Computed values

Crystal; Space group; Case; Method; Remark; Result; measured
BiSb3Se3Te3; -; sheet, +1% uniaxial strain in its plane, at right angles to a shortest lattice vector; HSE06@PBE; doubtful; E_vac − E_VBM 5.71 eV; -
Mo2PS2; R-3m; at p = 6 GPa; PBE+D3(BJ); -; density of states N(E) averaged over approximately EF ± 0.2 eV 0.642 states/eV per atom; -
MoTi2HfN4; P3m1; at p = 4.5 GPa; DFT (PBE); -; "a-axis length 2.957 angstrom; c-axis length 10.68 angstrom; calculated density 8.749 g/cm^3; average nearest-neighbor distance 2.140 angstrom; distance from nitrogen to the closest atom in its first coordination shell 2.104 angstrom; longest center-to-vertex distance in the N coordination polyhedron 2.283 angstrom"; -
Sn2Al2Ba3; Immm; (001) biaxial strain, ε = +0.8%; PET-OMat-S (machine-learned potential); -; V/N 36.7 Å³ per atom; unstrained Sn2Al2Ba3 (Immm): volume = 35.41 Å³/atom (diffraction)
FeIn2S4; Fd-3m; +2.4% uniaxial strain along [001]; DFT (PBEsol); -; "density of states N(E) averaged over approximately EF ± 0.4 eV 0.383 states/eV per atom; degree of spin polarisation around EF -92.12 %; max. atomic spin moment ms 3.069 Bohr magnetons; strain energy Es 2.549 meV atom⁻¹; axial stress under uniaxial loading (tensile positive) 1.656 GPa"; -
beta-manganese(IV) oxide; P42/mnm; under biaxial strain of +2.4% in the (001) plane, other dimensions fixed; DFT (PBEsol); -; calculated band gap 0.00 eV; unstrained MnO2 (pyrolusite, P42/mnm): band gap = 0.25 eV
NiPdPtFe; Pmmm; (001) biaxial strain, ε = +3%; DFT (PBEsol); -; "density of states N(E) averaged over approximately EF ± 0.2 eV 0.866 states/eV per atom; ⟨vF⟩ 2.902 10⁵ m/s; degree of spin polarisation around EF -54.65 %; max. atomic spin moment ms 3.253 Bohr magnetons"; -
Zn4HgAs3; P4/mmm; -; DFT (PBE); -; density of states N(E) averaged over approximately EF ± 0.2 eV 0.290 states/eV per atom; -